First-principles data

crystal	space group	system	method	remark	maximum zone-center phonon frequency (no LO-TO splitting) [cm^-1]	experiment
tetragonal LuSc3S4F4	I4mm	+2.25% (110) biaxial strain	r2SCAN meta-GGA	without LO-TO splitting	420	-
orthorhombic CaZn4SeTe4	Imm2	-	DFT (PBEsol)	without LO-TO splitting	250	-
rhombohedral In2SeS	R3m	keeping the Y2SeS lattice	DFT (PBEsol)	without LO-TO splitting	193	-
Al5InAs6	P-31m	-3% uniaxial strain along [1-100], other dimensions held	r2SCAN meta-GGA	without LO-TO splitting	354	-
rhombohedral CdAlSbSe	R3m	-	r2SCAN meta-GGA	without LO-TO splitting	342	-
trigonal Pb2CdI6	P-31m	under 3 GPa	DFT-LDA	without LO-TO splitting	143	-
orthorhombic Rb3AgI2	Immm	-	r2SCAN meta-GGA	without LO-TO splitting	80	-
rhombohedral aluminum monoxycarbide (Al2CO)	R-3m	ε_biax = +3% in the (11-20) plane, all other strains zero	r2SCAN meta-GGA	without LO-TO splitting	725	-
monoclinic Ba3SrZn2As2Sb2	Pm	-	DFT (PBEsol)	without LO-TO splitting	256	-
Mo2GaC MAX phase	P63/mmc	-	DFT-LDA	without LO-TO splitting	639	-
Mn2RuAl3	P4/mmm	-	r2SCAN meta-GGA	doubtful; without LO-TO splitting	396	-
orthorhombic YTaN2O	Fmm2	-	MACE-MPA-0 (machine-learned potential)	without LO-TO splitting	931	-
tetragonal SrMg2Bi2	I4/mmm	+1% (001) biaxial strain	SevenNet-l3i5+D3(BJ) (machine-learned potential)	without LO-TO splitting	216	-
rhombohedral Ca2Pd3Ga	R-3m	-	DFT (PBEsol)	without LO-TO splitting	247	-
Y2ZrP3	I4/mmm	+0.5% biaxial strain in the (001) plane	HSE06 hybrid DFT	without LO-TO splitting	342	-
trigonal RbK5P2	P3m1	-	PET-OMat-S+D3(BJ) (machine-learned potential)	without LO-TO splitting	171	-
tetragonal Pb4SSe2Te	P-4m2	-	DFT (PBEsol)	without LO-TO splitting	191	-
tetragonal KRb3Pt2H4	P-4m2	-	r2SCAN meta-GGA	without LO-TO splitting	2013	-
Ag4CdN2	R-3m	-	PET-OMAD-S (machine-learned potential)	without LO-TO splitting	484	-
monoclinic fluorine (F)	C2/m	under 1.5 GPa	r2SCAN+D3(BJ)	without LO-TO splitting	1033	-
monoclinic BeCuGaTe3	Cm	-	r2SCAN meta-GGA	without LO-TO splitting	458	-
wurtzite BP	P63mc	+2.25% biaxial strain in the (11-20) plane, other dimensions held	DFT-LDA	without LO-TO splitting	792	unstrained BP (zinc blende, F-43m): highest zone-centre phonon = 794 cm⁻¹ (300 K, Raman scattering)
inverse perovskite La3InO	-	under 1.5 GPa	MACE-MPA-0 (machine-learned potential)	without LO-TO splitting	256	-
BAl6P6As	R3m	-	DFT (PBEsol)	without LO-TO splitting	704	-